First-principles data

r²SCAN predicts that orthorhombic GaZn2AsS2 (#44) has a net magnetization of 0.00 μB per atom. evGW0 predicts that rhombohedral lithium magnesium oxide Li2Mg2O3 (#166) has a theoretical band gap of 8.57 eV. r²SCAN predicts that monoclinic Ca8As2S5 (#12) has a density ρ of 2.80 g/cc, a decomposition energy (negative if stable) of 36 meV/atom and a cohesive energy of 4.54 eV per atom. r2SCAN+U predicts that double perovskite MoLa2LiO6 has a formation energy of -3.03 eV per atom. r2SCAN+U predicts that triclinic Mn4ZnY2Te4O24 (#2) has a density ρ of 5.44 g/cc and a decomposition energy (negative if stable) of 4 meV/atom. BEEF-vdW predicts that triclinic Ca20Si8O42C3 (#1) has a formation energy of -2.92 eV per atom. r²SCAN predicts that the (11-2) surface of Cu13NiO8 (Cm) has a γ_surf of 0.46 J/m2. r2SCAN+rVV10 predicts that the (321) surface of Zn5In4Ga4S17 (I-4) has a γ_surf of 0.73 J/m2. r²SCAN predicts that a (10-11)-oriented surface of rhombohedral manganese iron silicide MnFe3Si4 (#146) has a γ_surf of 1.95 J/m2. BEEF-vdW, on RPBE's structures predicts that the (110) surface of NbGaGe (Fdd2) (slab: large) has a BEEF-vdW hydrogen adsorption energy E_ads of -0.35 eV, a BEEF-vdW nitrogen adsorption energy E_ads of -0.98 eV and an E_ads(H) − E_ads(N) (BEEF-vdW) of 0.64 eV. r²SCAN predicts that hexagonal Ni-Zn-Ga compound Ni3ZnGa2 (#191) has a shear modulus μ of 68 GPa and an E-modulus of 176 GPa. r²SCAN gives a (0001)-oriented surface of rhombohedral Sn2SbTe (#166) a CO adsorption energy (r2SCAN) of -0.01 eV, a COOH adsorption energy (r2SCAN) of 0.42 eV and a r²SCAN relative adsorption energy ΔΔE_ads(CO − COOH) of -0.44 eV. r²SCAN gives tetragonal V2Na2As2O (#139) a shear modulus μ of 37 GPa and an E-modulus of 94 GPa. r²SCAN predicts that the (30-32) surface of InGaTeO6 (P321) has a γ_surf of 1.42 J/m2. the Hubbard-I limit (on PBEsol, with multiplets scaled to measurement) gives tetragonal praseodymium ruthenium germanide Pr2Ru3Ge5 (#128) a f-ion oxidation state (Hubbard-I) of 3 and a valence-band-to-f charge-transfer energy in the Hubbard-I approximation of 2.7 eV. HSE gives Y3Al2B3O12 (Ia-3d) a theoretical band gap of 4.62 eV. r2SCAN+rVV10 gives BiIn2O2F5 (Pnma) a density ρ of 6.90 g/cc, a decomposition energy (negative if stable) of 91 meV/atom and a cohesive energy of 4.19 eV per atom. r²SCAN predicts that a (100)-oriented surface of orthorhombic ZrGd3O5N (#36) has a γ_surf of 1.09 J/m2. r²SCAN gives orthorhombic Sc3B2C3 (#65) a shear modulus μ of 93 GPa and an E-modulus of 229 GPa. In the lab, Cr (Im-3m) shows a work function of 4.6 eV (average value). r²SCAN predicts that a (310)-oriented surface of bcc Cr has a work function Φ of 3.72 eV. r²SCAN predicts that tetragonal erbium magnesium silicide Er2Mg11Si (#129) has a formation energy of -0.09 eV per atom. r2SCAN+rVV10 predicts that trigonal MgB2F8 (#164) has a formation energy of -3.32 eV per atom. r2SCAN+rVV10 gives hexagonal Ni7Y14CsSi7Cl14 (#174) a formation energy of -1.70 eV per atom. r²SCAN gives orthorhombic magnesium thorium nitride MgThN2 (#74) a formation energy of -1.39 eV per atom.